formula, space group, case, method, remark, result, measured
Sc2AlN3, P-3m1, -0.5% biaxial strain in the (0001) plane, HSE06 hybrid DFT, -, calculated Eg (direct) 3.021 eV, -
ordered Hg0.2Zn0.8S0.2Te0.8, "R3m, rhombohedral", +1% uniaxial strain parallel to [1-100], HSE06 hybrid DFT, -, calculated Eg (direct) 0.678 eV; strain energy 0.489 meV/atom; uniaxial tensile stress (negative in compression) 0.550 GPa, -
ordered In0.5Al0.5GaO3, "Cm, monoclinic", -, HSE06 hybrid DFT, -, calculated Eg (direct) 4.160 eV, -
YNbO4, "P2/c, monoclinic", -1.2% uniaxial strain parallel to [100], HISS, -, calculated Eg (direct) 6.279 eV; strain energy 1.463 meV/atom; uniaxial tensile stress (negative in compression) -3.218 GPa, "unstrained YNbO4 (C2/c): band gap = 4.1 eV (powder, absorption edge and luminescence excitation)"
Xe, "P6_3/mmc, hexagonal", -, r2SCAN meta-GGA, -, calculated Eg (direct) 6.922 eV, Xe (Fm-3m): band gap = 9.33 eV (limit of the j=3/2 exciton series)
Zn3S2Se, I-4m2, -1% biaxial strain in the (100) plane, HSE06 hybrid DFT, -, calculated Eg (direct) 2.955 eV, -
tetragonal Ru2Ge3, -, -1.5% biaxial strain parallel to (001), N12-SX, -, calculated Eg (direct) 1.121 eV, "unstrained Ru2Ge3 (high-temperature, P-4c2): band gap = 0.34 eV (thermal gap)"
Pb2MgSnSe4, "P2/m, monoclinic", "uniaxial ε_[010] = +2.25%, ε⊥ = 0", r2SCAN meta-GGA, -, calculated Eg (direct) 0.151 eV, -
bixbyite-type Al2O3, -, -, LC-ωPBE+SOC, -, calculated Eg (direct) 13.13 eV, "Al2O3 (α, R-3c): band gap = 8.8 eV (300 K)"
Cs3LaIn2S6, "Cm, monoclinic", -, r2SCAN meta-GGA, -, calculated Eg (direct) 2.511 eV, -
ZnTiIrGa, "F-43m, cubic", -, HSE03, -, calculated Eg (direct) 0.999 eV, -
Na2CuBi, "Cmcm, orthorhombic", -, r2SCAN meta-GGA, -, calculated Eg (direct) 0.799 eV, -
Ga4SiO4, "I-4, tetragonal", -, DD-PBE0+SOC, -, calculated Eg (direct) 2.757 eV, -
Cd2GeS4, I-4, -, HSE06 hybrid DFT, -, calculated Eg (direct) 2.816 eV, -
BeCd3S2Se2, R3m, "+1% biaxial strain in the (10-10) plane, other dimensions held", HSE06 hybrid DFT, -, calculated Eg (direct) 1.732 eV, -
Cu2Bi2O2SSe, "P4mm, tetragonal", "uniaxial ε_[001] = +2.4%, ε⊥ = 0", DSH, -, calculated Eg (direct) 1.578 eV, "unstrained BiCuOS0.5Se0.5 (alloy, P4/nmm): band gap = 0.89 eV (infrared diffuse reflectance)"
RbAlC2O6, R-3, -, DD-r2SCANH, -, calculated Eg (direct) 9.608 eV, -
CsRbCaH4, "I4mm, tetragonal", -, HSE06 hybrid DFT, -, calculated Eg (direct) 4.184 eV, -
ordered Mg0.75Hg0.25O, "R-3m, rhombohedral", -, HSE06 hybrid DFT, -, calculated Eg (direct) 2.573 eV, -
ScMoN3, "Cmcm, orthorhombic", in the YMoN3 lattice, r2SCAN meta-GGA, -, calculated Eg (direct) 0.906 eV, -
Al3P2Sb, "I-4m2, tetragonal", -1% uniaxial strain parallel to [001], GGA-PBEsol, -, calculated Eg (direct) 1.100 eV, -
ZrS3, "P2_1/m, monoclinic", +2% uniaxial strain parallel to [100], GFN1-xTB (tight binding), doubtful: it relaxed to a cell whose proportions differ from the given one's by over 8%, calculated Eg (direct) 1.147 eV, "unstrained ZrS3 (ZrSe3 type, P21/m): smallest direct gap = 2.57 eV (single crystal, E perpendicular to b, optical absorption)"
AlN, R3m, -, r2SCAN meta-GGA, -, calculated Eg (direct) 4.852 eV, "AlN (F-43m): smallest direct gap = 5.93 eV (film, spectroscopic ellipsometry)"
Ga4N3P, "Pm, monoclinic", -, LAK, -, calculated Eg (direct) 0.276 eV, -
CsLi2F3, "I4/mmm, tetragonal", -, HSE06 hybrid DFT, -, calculated Eg (direct) 9.629 eV, -
PbGeSiN4, Imma, on the lattice of SnGeSiN4, M05, -, calculated Eg (direct) 2.800 eV, -
ordered BeSnP1.5As0.5, "C2, monoclinic", -2.4% biaxial strain parallel to (001), DD-r2SCANH, -, calculated Eg (direct) 1.609 eV, -
Na2LaBiSe4, "P2/m, monoclinic", -, DFT-LDA, -, calculated Eg (direct) 1.688 eV, -
CsYIn2Br6, R3, -, HISS, -, calculated Eg (direct) 4.325 eV; harmonic mean of the directional hole effective masses 1.018 m_0; shear modulus (VRH average) 1.87 GPa; Hill Young's modulus EH 5.31 GPa; single-crystal elastic constant C11 16.25 GPa; single-crystal elastic constant C12 14.38 GPa, -
NaBr3, "P-1, triclinic", -, HSE06 hybrid DFT, -, calculated Eg (direct) 3.033 eV, -
CsClF6, "R-3, rhombohedral", "+1.6% (0001) biaxial strain, out-of-plane dimension fixed", optB88-vdW, -, calculated Eg (direct) 3.260 eV, -
Hg2SeTe, Pmm2, -, ωB97X, "doubtful: the run may have ended in a false, metastable or unconverged electronic or spin state", calculated Eg (direct) 1.448 eV, -